Computed values

We ran PBE+D3(BJ) on ordered Hf₀.₇₅Zr₀.₂₅S₂ [P2/m, no. 10] (on the lattice of Hf3TiS8) and found that its hole effective mass mh* harmonically averaged over directions is 0.545 m0. We ran LDA on Sr₂BiTaO₆ [I4/m, no. 87] and found that its softest optical mode frequency at q = 0 (negative if unstable) is -129.8 cm-1. We ran PBEsol on zinc-blende ZnSe and found that its double refraction (ne − no) is 0.000. We ran PBEsol on Al2BP3 [C2221] (C2 order) and found that its heat of formation is -0.4 eV atom⁻¹. We ran MACE-MPA-0 (machine-learned potential) on HfZrTaO₆ [P3m1, no. 156] (remark: without LO-TO splitting) and found that its highest-frequency Γ mode without LO–TO splitting is 549 cm-1. We ran PBE on Ba₃Ti₂SnO₉ [Amm2, no. 38] (+2.4% uniaxial strain along [001]) and found that its energy relative to the unstrained structure is 3.510 meV per atom and its applied uniaxial stress (σ > 0 for tension) is 3.529 GPa. When Sn2O3 [P21/c] is calculated with PBEsol, the CBM effective mass is 0.96 m0. We ran r2SCAN on geikielite (MgTiO₃) (remark: without LO-TO splitting) and found that its highest-frequency Γ mode without LO–TO splitting is 716 cm-1. In the lab, it shows a highest zone-centre phonon of 714 cm⁻¹ (powder, 293 K, Raman spectroscopy). When PbZrO₃ [Pm3̄m, no. 221] is calculated with r2SCAN+SOC, the hole effective mass mh* harmonically averaged over directions is 0.467 m0. We ran PBEsol on MgCo₆Ge₆ [P6/mmm, no. 191] (-3% biaxial strain in the (0001) plane) and found that its cell volume per atom is 12 Å3/atom. Experimentally, unstrained MgCo6Ge6 (P6/mmm) has a volume of 13.27 Å³/atom (diffraction). When a sheet of WSe2 (+1% biaxial strain in its plane) is calculated with PBE, the CBM depth below vacuum is 3.7 eV. We ran PET-OMat-S (machine-learned potential) on Li2MnFeO4 [P2] and found that its bulk modulus K is 112 GPa. We ran PET-OMat-S (machine-learned potential) on Sr₂TiRuO₆ [P4/mmm, no. 123] (+1.5% biaxial strain in the (001) plane) and found that its energy relative to the unstrained structure is 5.308 meV per atom and its ⟨σ∥⟩ (tension positive) is 4.446 GPa. When GeSi₃C₃Sn [P3m1, no. 156] (+1% uniaxial strain along [1-100]) is calculated with GFN1-xTB (tight binding), the cell volume per atom is 14 Å3/atom. We ran PBE on ordered In₀.₅GaAl₀.₅Se₃ [Cm, no. 8] (remark: doubtful) and found that its hole effective mass mh* harmonically averaged over directions is 0.854 m0. We ran rSCAN on EuTiO3 [Pm-3m] (remark: doubtful) and found that its N(E) within ~0.2 eV of EF is 0.657 states/eV per atom and its degree of spin polarisation around EF is 73.65 %. We ran LDA on WTiV2O8 [Cmmm] and found that its magnetic moment is 0.2 μB/atom. We ran GW (G₀W₀@PBE) on cubic Rb₂S and found that its theoretical energy gap is 3.6 eV. When Cu₄Ag₂GaSn [Amm2, no. 38] (+2% biaxial strain in the (010) plane) is calculated with r2SCAN, the first-shell Ag bond distance (max.) is 3.215 angstrom and the strain along the (010) plane normal is -3.471 %. We ran r2SCAN on Ta2S5 [Cmmm] and found that its density is 5.036 g/cm^3, its average distance from each atom to its closest neighbor is 2.382 angstrom, its lattice constant a is 4.884 angstrom, its unit-cell parameter b is 14.87 angstrom, its cell length c is 4.741 angstrom and its mean first-shell distance ⟨R⟩ for the S site is 2.421 angstrom. When cubic PbHfO₃ is calculated with PBEsol, the modulus of rigidity (Hill average) is 92.80 GPa, the VRH Young's modulus is 237.8 GPa, the elastic stiffness constant C11 is 357.7 GPa, the elastic stiffness constant C12 is 93.18 GPa and the elastic stiffness constant C44 is 72.97 GPa. We ran PBE on RuSbAs [Pmn2₁, no. 31] (-1% biaxial strain in the (010) plane) and found that its first-shell As bond distance (max.) is 2.703 angstrom and its strain along the (010) plane normal is 0.430 %. When VNbSe₄ [P6̄m2, no. 187] is calculated with r2SCAN+rVV10, the N(E) within ~0.2 eV of EF is 0.501 states/eV per atom, the degree of spin polarisation around EF is 12.66 % and the largest local magnetic moment (spin contribution) is 1.158 Bohr magnetons. When Cu2Cr3NbO8 [P63mc] is calculated with r2SCAN, the magnetic moment is 0.6 μB/atom. When ordered TiHg₀.₅Cd₀.₅ [Fm3̄m, no. 225] (on the lattice of Mn2HgCd) is calculated with PBEsol, the theoretical energy gap is 0.0 eV. When B₂NAs [P4̄m2, no. 115] (-1% biaxial strain in the (110) plane) is calculated with r2SCAN (remark: doubtful: the gap is so narrow that the bands may be crossed or inverted), the theoretical smallest valence-to-conduction band gap at the same k-point is 0.047 eV. We ran PBEsol on Ga₂SbBr [R3̄m, no. 166] (on the lattice of Ga2SbCl) and found that its average distance from each atom to its closest neighbor is 2.826 angstrom and its average nearest-neighbor distance at the 6-coordinate Br site is 3.003 angstrom. When YAlO₃ [R32, no. 155] is calculated with WC, the theoretical energy gap is 4.2 eV. When Li₃PS₄ [I4̄2m, no. 121] (-0.75% biaxial strain in the (110) plane) is calculated with PBE+D3(BJ) (remark: doubtful), the hole effective mass mh* harmonically averaged over directions is 1.416 m0. When CrSi [P6₃/mmc, no. 194] (spins ferromagnetic) is calculated with PBE, the heat of formation is 0.5 eV atom⁻¹. Experiment gives CrSi (P213) a formation enthalpy of -15 kcal/mol (298 K). We ran LDA on LiMgC12 [P6/mmm] and found that its N(E) within ~0.4 eV of EF is 0.168 states/eV per atom. We ran WC on L12 MnPd3 [Pm-3m] and found that its magnetic moment is 1.1 μB/atom.